Calculated properties

1. Pt5Pb3 (Cmmm, orthorhombic), on the lattice of Rh5Pb3: r2SCAN meta-GGA (remark: without LO-TO splitting) highest Γ-point phonon frequency 173 1/cm
2. AlB2PAs2 (Imm2), at 10 GPa: DFT (PBEsol) (remark: without LO-TO splitting) highest Γ-point phonon frequency 779 1/cm
3. MnGaGe (P4/nmm, tetragonal), +0.75% shear strain between [110] and [001]: r2SCAN meta-GGA (remark: without LO-TO splitting) highest Γ-point phonon frequency 256 1/cm
4. rubidium auride (RbAu) (Fm-3m, cubic), on the lattice of CsAu: DFT-LDA (remark: without LO-TO splitting) highest Γ-point phonon frequency 62 1/cm
5. GaAlBAs3 (C2221, orthorhombic): PET-MAD-S 1.6 (machine-learned potential) (remark: without LO-TO splitting) highest Γ-point phonon frequency 581 1/cm
6. CuAlSTe (Cc, monoclinic), +1% biaxial strain in the (001) plane: DFT (PBEsol) (remark: without LO-TO splitting) highest Γ-point phonon frequency 407 1/cm
7. SbAsN6 (R3, rhombohedral), +1.5% uniaxial strain along [11-20]: DFT (PBEsol) (remark: without LO-TO splitting) highest Γ-point phonon frequency 916 1/cm
8. Ru2Cu3 (I4/mmm, tetragonal): DFT (PBEsol) (remark: without LO-TO splitting) highest Γ-point phonon frequency 251 1/cm
9. CdI2-type silicon disulfide: optB88-vdW (remark: without LO-TO splitting) highest Γ-point phonon frequency 548 1/cm [lab value: SiS2 (bulk chain structure of edge-sharing tetrahedra, Ibam): highest zone-centre phonon 630 cm⁻¹ (Raman)]
10. Au2HgPbTe4 (I-42m, tetragonal), on the lattice of Au2HgGeTe4: DFT (PBEsol) (remark: without LO-TO splitting) highest Γ-point phonon frequency 166 1/cm
11. ordered In0.4Al0.6As0.4Sb0.6 (R3m, rhombohedral), -4.5% biaxial strain in the (0001) plane, other dimensions held: DFT (PBEsol) (remark: without LO-TO splitting) highest Γ-point phonon frequency 388 1/cm
12. NbAs (P4/nmm): HISS (remark: without LO-TO splitting) highest Γ-point phonon frequency 246 1/cm [lab value: NbAs (I41md): highest zone-centre phonon 268 cm⁻¹ (at room temperature, by Raman spectroscopy, on a single crystal)]
13. ordered Ga0.125Al0.875As (P3m1, trigonal): DFT (PBEsol) (remark: without LO-TO splitting) highest Γ-point phonon frequency 384 1/cm
14. ordered PbS0.4Se0.4Te0.2 (R3m, rhombohedral), +2% uniaxial strain along [0001], other dimensions held: DFT (PBEsol) (remark: without LO-TO splitting) highest Γ-point phonon frequency 214 1/cm
15. MgScNO (Pmma, orthorhombic): DFT (PBEsol) (remark: without LO-TO splitting) highest Γ-point phonon frequency 573 1/cm
16. copper aluminum ditelluride (CuAlTe2) (Pm, monoclinic): rev-vdW-DF2+U (remark: doubtful; without LO-TO splitting) highest Γ-point phonon frequency 343 1/cm
17. ilmenite lithium niobate: r2SCAN meta-GGA (remark: without LO-TO splitting) highest Γ-point phonon frequency 790 1/cm [lab value: highest zone-centre phonon 738 cm⁻¹ (powder, Raman scattering)]
18. NbPt2Zn3 (P4/mmm, tetragonal): DFT (PBEsol) (remark: without LO-TO splitting) highest Γ-point phonon frequency 235 1/cm
19. BaIn2 (Imma), -0.75% biaxial strain in the (001) plane: r2SCAN meta-GGA (remark: without LO-TO splitting) highest Γ-point phonon frequency 140 1/cm
20. LaRh2Si2N (I4/mmm): DFT (PBEsol) (remark: without LO-TO splitting) highest Γ-point phonon frequency 976 1/cm
21. ScRhNi2 (P4/mmm, tetragonal): SevenNet-0 (machine-learned potential) (remark: without LO-TO splitting) highest Γ-point phonon frequency 230 1/cm
22. Ni2RhAl (P4/mmm, tetragonal), on the lattice of Pt2RhAl: HISS (remark: without LO-TO splitting) highest Γ-point phonon frequency 227 1/cm
23. Zr3IrGa5 (P-62m, hexagonal): PET-OMat-S (machine-learned potential) (remark: without LO-TO splitting) highest Γ-point phonon frequency 224 1/cm
24. SC16 gallium arsenide, +3% uniaxial strain along [001]: Tersoff (force field) (remark: without LO-TO splitting) highest Γ-point phonon frequency 385 1/cm [lab value: unstrained GaAs (F-43m): highest zone-centre phonon 268.2 cm⁻¹ (far-infrared ellipsometry)]